Calculated properties

barium nickelate in Pm-3m, No. 221 by PBEsol+U (remark: doubtful) → net spin moment 0.00 μB/atom
FeCoNiPt in Pmmm by MVS → net spin moment 1.53 μB/atom [experimental value: Fe0.25Co0.25Ni0.25Pt0.25 (alloy, Fm-3m): saturation moment per atom 1.456 μB (50 K, isothermal magnetization curve)]
C2 V1 in P6/mmm, No. 191, on the lattice of VB2 by DFT-r2SCAN → net spin moment 0.26 μB/atom
Co3 Fe2 Ni1 in P4mm, No. 99 by GAM → net spin moment 1.94 μB/atom
RhAg in Pm-3m by r2SCAN+SOC → net spin moment 0.55 μB/atom
Au5 Ti1 in Cmmm, No. 65, at 20 GPa by BLYP → net spin moment 0.12 μB/atom
manganese telluride in Cmc2_1, No. 36, -1.2% biaxial strain in the (100) plane by AM05+U → net spin moment 0.00 μB/atom
Co1 Cu2 In1 Pd1 in P3m1, No. 156, on the lattice of CoPdAu2In by SCAN → net spin moment 0.41 μB/atom
Mn1 S2 Sc2 Se2 in P1, No. 1 by DFT (LDA) → net spin moment 0.71 μB/atom
Cr10 Re1 W1 in C2/m, No. 12 by DFT (LDA) (remark: doubtful: the run may have ended in a false, metastable or unconverged electronic or spin state) → net spin moment 0.00 μB/atom
C1 Dy2 N2 O2 in P-3m1, No. 164, on the lattice of La2CN2O2 by MS0 → net spin moment 1.43 μB/atom
D03 triiron silicide, -2.4% uniaxial strain along [001], other dimensions held by LDA (VWN) → net spin moment 1.16 μB/atom [experimental value: unstrained Fe3Si (DO3, Fm-3m): saturation moment per atom 1.2 μB (extrapolated to 0 K)]